Computed values

formula	symmetry	case	theory	result	measured
PdSrNa₃	Cmcm	compare: mixture	BEEF-vdW	E_f (BEEF-vdW) -0.247 eV atom⁻¹; σ(ΔE_f) over the BEEF-vdW ensemble 0.083 eV atom⁻¹; ensemble spread of the energy of decomposition into competing phases 10 meV/atom; fraction of the ensemble in which it is lower in energy than the mixture of competing phases 1 %	-
alpha′-Ag3In	Pm-3m	-	r²SCAN	total magnetic moment per atom 0.00 μ_B/atom	-
Y2S3	R-3c	-	PET-OMat, quasi-harmonic to first order (on a structure that the potential relaxed and DFT didn't)	average linear thermal expansion coefficient at 300 K (machine-learning potential) 8.8 ×10⁻⁶ K⁻¹; mean α_L (ML potential, 300–1000 K) 9.4 ×10⁻⁶ K⁻¹; Grüneisen γ (300 K, ML potential) 1.20; a-axis CTE at 300 K (MLIP) 8.5 ×10⁻⁶ K⁻¹; b-axis CTE at 300 K (ML potential) 8.5 ×10⁻⁶ K⁻¹; coefficient of linear thermal expansion parallel to c at 300 K (machine learning force field) 9.5 ×10⁻⁶ K⁻¹	-
Bi₂SrPo₄	R3̄m	-	r2SCAN+rVV10	average volume per atom 37.8 Å³ per atom	-
MgP	Fm3̄m	wavelength: 532, thickness: 10	GGA-PBEsol	reflectance difference between polarizations at 532 nm 0 points	-
KSnGeH	P3m1	temperature: 300, bands: hse06, carriers: electrons, doping: 19	AMSET (r2SCAN's bands fitted to HSE06's, with spin-orbit coupling)	Seebeck coefficient calculated with AMSET at 300 K and an electron concentration of 10¹⁹ cm⁻³ -75 uV/K	-
BeRb₂SiO₄	C2	-	r²SCAN	ΔH_f -2.58 eV atom⁻¹	-
perovskite WLaN₃	-	-	HSE	theoretical min. direct gap 2.27 eV	smallest direct gap 2.2 eV (powder)